Calculations on Ba2InO3Br (P4/nmm) with GW (G0W0@HSE06) yield a calculated smallest valence-to-conduction band gap at the same k-point of 4.345 eV. Calculations on scheelite-type barium tungstate (#88) (at 3 GPa) with r2SCAN+SOC yield a calculated smallest valence-to-conduction band gap at the same k-point of 5.257 eV. Calculations on ZnCd4S4Te (#44) with GGA-PBEsol yield a calculated smallest valence-to-conduction band gap at the same k-point of 0.476 eV. Calculations on TlNaTe2 (#115) (on the lattice of NaInTe2) with rSCAN yield a calculated smallest valence-to-conduction band gap at the same k-point of 0.368 eV. Calculations on cubic magnesium silicide (+2% biaxial strain in the (111) plane) with sX-LDA (remark: doubtful: the gap is so narrow that the bands may be crossed or inverted) yield a calculated smallest valence-to-conduction band gap at the same k-point of 1.668 eV. Measurements on unstrained Mg2Si (antifluorite, Fm-3m) find a smallest direct gap of 2.27 eV (E0 transition at k = 0, tentative assignment, electroreflectance). With r2SCAN+SOC, we obtain for Cu3RbSSe (#156) a calculated smallest valence-to-conduction band gap at the same k-point of 1.703 eV. Calculations on Al3BAs4 (Pmm2) (on the lattice of Al3BP4) with M05 yield a calculated smallest valence-to-conduction band gap at the same k-point of 2.213 eV. Calculations on Sb2Se2Te (#166) with HSE yield a calculated smallest valence-to-conduction band gap at the same k-point of 0.722 eV. Calculations on ZnLiCsO2 (#156) with LAK yield a calculated smallest valence-to-conduction band gap at the same k-point of 2.533 eV. With HSE, we obtain for davemaoite (calcium metasilicate) (#221) a calculated smallest valence-to-conduction band gap at the same k-point of 6.983 eV. With HSE, we obtain for GaAl2N2P (Cm) (+1.2% biaxial strain in the (100) plane) a calculated smallest valence-to-conduction band gap at the same k-point of 1.102 eV. With r2SCAN-L, we obtain for Al2CaAs2 (#166) (on the lattice of CaIn2As2) a calculated smallest valence-to-conduction band gap at the same k-point of 0.438 eV. Calculations on ordered ZnS0.25Te0.75 (#25) with HSE yield a calculated smallest valence-to-conduction band gap at the same k-point of 1.925 eV. With HSE, we obtain for Au2CdSiSe2Te2 (C2) a calculated smallest valence-to-conduction band gap at the same k-point of 1.368 eV. With HSE06+D3(BJ), we obtain for monoclinic As2Se3 (P21/c) (-2% uniaxial strain along [001]) a calculated smallest valence-to-conduction band gap at the same k-point of 1.997 eV, a strain energy per atom of 3.091 meV/atom and a σ_uniaxial (tensile > 0) of -2.071 GPa. In experiments on unstrained As2Se3 (phase not stated), the smallest direct gap is 2.0 eV (single crystal, 300 K, optical absorption). Calculations on PtRb2F4Cl2 (#139) (on the lattice of Cs2PtF4Cl2) with DD-RSH-CAM yield a calculated smallest valence-to-conduction band gap at the same k-point of 6.411 eV. Calculations on Pb2P2Te5 (P-3m1) with HSE yield a calculated smallest valence-to-conduction band gap at the same k-point of 0.675 eV. With HSE, we obtain for ordered In0.2Ga0.8As (#119) (on the lattice of InGa4P5) a calculated smallest valence-to-conduction band gap at the same k-point of 1.749 eV. When In0.2Ga0.8As (alloy, F-43m) is measured, the band gap is 1.13 eV (film, 300 K, direct, epitaxial single crystal on (100) GaAs, n = 1e17 to 1e18 cm-3, electroreflectance). Calculations on Al2SSe2 (#44) with HSE yield a calculated smallest valence-to-conduction band gap at the same k-point of 3.297 eV. With HSE, we obtain for wolframite indium niobate (at 8 GPa) a calculated smallest valence-to-conduction band gap at the same k-point of 5.153 eV. Calculations on CdHg2ZnTe4 (P-4m2) (-2% biaxial strain in the (110) plane) with evGW0@r2SCAN yield a calculated smallest valence-to-conduction band gap at the same k-point of 0.751 eV. Calculations on Al2NaLiS4 (#82) (on the lattice of LiAgAl2S4) with GGA-PBEsol yield a calculated smallest valence-to-conduction band gap at the same k-point of 3.676 eV. With GGA-PBEsol, we obtain for RbGeP (#160) a calculated smallest valence-to-conduction band gap at the same k-point of 0.724 eV. Calculations on La2Zn2AsSbO2 (P4mm) (+0.8% biaxial strain in the (001) plane) with r2SCANh yield a calculated smallest valence-to-conduction band gap at the same k-point of 1.004 eV. Calculations on SnMg3CaN4 (#8) with GGA-PBEsol yield a calculated smallest valence-to-conduction band gap at the same k-point of 0.913 eV. With HSE, we obtain for SbNO (#9) (+0.5% biaxial strain in the (001) plane) a calculated smallest valence-to-conduction band gap at the same k-point of 3.108 eV, a strain energy per atom of 0.120 meV/atom and a mean in-plane normal stress in the tension-positive convention of 0.197 GPa. With HISS, we obtain for Sc2CH2 (P-3m1) (on the lattice of Sc2CF2) a calculated smallest valence-to-conduction band gap at the same k-point of 1.952 eV. Calculations on InIrHfMg (#216) with HSE yield a calculated smallest valence-to-conduction band gap at the same k-point of 1.806 eV, a directionally averaged hole effective mass (harmonic mean) of 0.518 m0, a G_VRH of 58.75 GPa, a Young's modulus (Voigt–Reuss–Hill average) of 155.7 GPa, an elastic stiffness coefficient c11 of 178.8 GPa and an elastic stiffness coefficient c12 of 132.9 GPa. Calculations on SrTiO3 (STO) (#11) with r2SCAN+rVV10 yield a calculated smallest valence-to-conduction band gap at the same k-point of 4.612 eV. When SrTiO3 (cubic perovskite, Pm-3m) is measured, the smallest direct gap is 3.75 eV. Calculations on Zr2La2O5S2 (#139) (at 6 GPa) with GGA-PBEsol yield a calculated smallest valence-to-conduction band gap at the same k-point of 2.004 eV. Calculations on LaRbSe2 (#164) with HSE yield a calculated smallest valence-to-conduction band gap at the same k-point of 3.502 eV. With PBEsol+D3(BJ), we obtain for ZnGa2Se4 (zinc gallium selenide) (#111) a calculated smallest valence-to-conduction band gap at the same k-point of 1.319 eV. Measurements on ZnGa2Se4 (defective stannite, I-42m) find a band gap of 2.44 eV (single crystal, 0 K, temperature-dependent optical absorption).